DFT results

Compound  Space group  System  experimental value  Theory  Remark  Result
InSmTe2  R-3m  -  -  PBEsol  -  net spin moment 1.4 μB/atom
UO3  P212121  +1.8% shear strain between [100] and [010]  unstrained UO3 (P21): band gap 2.17 eV (experimental value quoted from Idriss)  HSE06  -  calculated minimum direct band gap 3.834 eV
Ni9Pd2Co  P4/mmm  -  -  MACE-MPA-0 (machine-learned potential)  -  volume per atom 12 Å³ per atom
AlFe3Ta2  P4/mmm  -  -  PET-OMat-S (machine-learned potential)  -  bulk modulus B0 199 GPa
NbPtSe2Te2  P-3m1  -  -  r2SCAN+rVV10  -  N(E) within ~0.2 eV of EF 0.401 states/eV per atom; isotropic shear modulus μ (Hill approximation) 25.82 GPa; E_VRH 63.72 GPa; elastic stiffness constant C11 135.0 GPa; elastic stiffness constant C12 38.52 GPa; elastic stiffness constant C13 20.98 GPa
Ir2SrP2  I4/mmm  -  -  HSE06  -  volume per atom 18 Å³ per atom
Zn3Sb2 (trizinc diantimonide)  R-3c  -  Zn3Sb2 (phase not stated): formation enthalpy -30.5 kJ/mol (298 K)  OFR2  doubtful: it includes the strain energy of another functional's geometry  formation enthalpy 0.0 eV/atom
PuRbCO5  P63/mmc  -  -  PBEsol  -  bulk modulus B0 32 GPa
BeO2  Pa-3  -  -  MACE-MPA-0 (machine-learned potential)  -  lowest optical phonon frequency at Γ (imaginary shown as negative) -110.6 cm⁻¹
Heusler Co2FeGe  Fm-3m  -  -  MGGAC  -  calculated Eg 0.0 eV
Sn4AgAuPd2  P-3m1  uniaxial ε_[0001] = +1.5%, ε⊥ = 0  -  r2SCAN  -  average nearest-neighbor distance 2.776 Å; shortest Sn nearest-neighbour distance 2.737 Å; longest center-to-vertex distance in the Sn coordination polyhedron 2.886 Å
Co5FeMn6  Immm  -  -  MEAM (force field)  -  volume per atom 11 Å³ per atom